Crystal	Space group	System	Method	Remark	Result	experimental value
LaY2H6F3	R-3m	-	PBEsol	doubtful	conduction-band effective mass 0.33 m_0	-
zinc blende GaN	-	(110) face, 9.7 Å film	HSE06@PBE	-	CBM depth below vacuum 4.02 eV	GaN (wurtzite, P63mc): electron affinity = 4.1 eV (298 K)
ScAlN2	P4/mmm	(110) face, 8.6 Å film	PBEsol	-	E_vac − E_VBM 3.67 eV	-
OsPt4	R-3m	-	r2SCAN	-	DOS near EF (about ±0.2 eV) 1.141 states/eV per atom	-
PbZnTe2	P63mc	atomically thin sheet, 3 layers	r2SCAN+D3(BJ)	-	calculated bandgap energy 0.80 eV	-
CaCd2P2	P-3m1	(11-20) face, 8.5 Å film	PBE+D3	doubtful: it includes the strain energy of another functional's geometry	E_surf 1.03 J/m²	-
rock salt ZrC	-	-	rev-vdW-DF2	-	V/N 12.9 A^3/atom	volume = 12.98 Å³/atom (298 K, diffraction)
tetragonal HfO2	-	(100) face, 8.8 Å film	PBE0@PBE	-	calculated bandgap energy 5.64 eV	bulk HfO2 (monoclinic, P21/c): band gap = 5.8 eV
zinc blende InSb	F-43m	(110) face, 11.4 Å film	PBE	-	CBM depth below vacuum 3.86 eV	electron affinity = 4.59 eV (single crystal, (110) face, photoelectric threshold minus gap)
TiNbO4	Cmmm	(010) face, 6.8 Å film	PBEsol	-	workfunction 4.26 eV	-
4H-SiC	-	(10-10) face, 5.3 Å film, hydrogen-capped	PBE0@PBE	-	E_vac − E_VBM 6.10 eV	-
3C-GeC	-	-	GW (G₀W₀@PBE)	-	calculated bandgap energy 2.25 eV	-
MgSiO3	C2/m	-	SevenNet-l3i5 (machine-learned potential)	-	lowest q = 0 optical phonon frequency ν_opt (minus sign if imaginary) 160.5 cm^-1	-
HfZrSi4	Pmma	-	MACE-MPA-0 (machine-learned potential)	-	V/N 16.4 A^3/atom	-
CaBi2	Cmcm	(001) face, 4.5 Å film	rSCAN	-	workfunction 3.84 eV	-
In2TeSe	R3m	atomically thin sheet, 1 layer	r2SCAN+D3(BJ)	doubtful	CBM depth below vacuum 3.97 eV	-
In6Se5S	Cm	-	PET-OMat-S+D3(BJ) (machine-learned potential)	-	V/N 28.8 A^3/atom	-
LiBeAs	P4/nmm	(100) face, 11.2 Å film	SCAN	doubtful: it includes the strain energy of another functional's geometry	E_surf 0.66 J/m²	-
ThCr2Si2-type BaPd2As2	-	-	PBEsol	-	a-axis length 4.446 Å; cell length c 10.43 Å; ρ 8.056 g cm⁻³; average distance from each atom to its closest neighbor 2.725 Å; shortest interatomic distance 2.550 Å	a = 4.486, c = 10.315 Å (high-temperature form, ThCr2Si2 type)
Ga2AlAsSb2	Imm2	(100) face, 8.5 Å film	revPBE	-	CBM depth below vacuum 3.89 eV	-
zinc blende GaSb	F-43m	-	r2SCAN	-	V/N 28.7 A^3/atom	-
AuInSn	Amm2	-	SCAN	doubtful: it includes the strain energy of another functional's geometry	ΔHf -0.28 eV/atom	-
YInN2	P4/mmm	(110) face, 9.5 Å film	WC	doubtful	DOS near EF (about ±0.2 eV) 0.054 states/eV per atom	-
MgHg4Te5	I-4m2	(100) face, 9.2 Å film	PET-OMAD-S (machine-learned potential)	-	E_surf 0.18 J/m²	-
Pd2GeSi	Cm	-	r2SCAN	doubtful: it includes the strain energy of another functional's geometry	ΔHf -0.45 eV/atom	-
GeSi2C2Sn	I-4m2	(100) face, 3.5 Å film	r2SCAN	-	calculated minimum vertical band gap 0.281 eV	-
Ge2BiSbTe2Se3	Cm	-	PBE	-	ΔHf -0.18 eV/atom	-
full-Heusler CrCo2Al	-	(110) face, 6.0 Å film	PBEsol	doubtful	calculated bandgap energy 0.00 eV	bulk CrCo2Al (L2_1, Fm-3m): band gap = 0 eV (metallic, no gap)
α-CuInSe2	-	(110) face, 4.1 Å film	LDA	-	E_vac − E_VBM 5.47 eV	CuInSe2 (I-42d): ionisation energy = 5.65 eV (single crystal, (011) face, photoelectron spectroscopy)
GeSi5	I-4m2	neutral vacant Ge site (VGe), 30-atom cell, Si-rich	PET-OMat-S (machine-learned potential)	-	formation energy E_f 3.44 eV	-
PtNi2	Immm	(001) surface, 11.6 Å film	PET-OMat-S (machine-learned potential)	-	E_surf 2.03 J/m²	-
Hf6ZrTiN8	Cm	-	PBE	-	ΔHf -1.62 eV/atom	-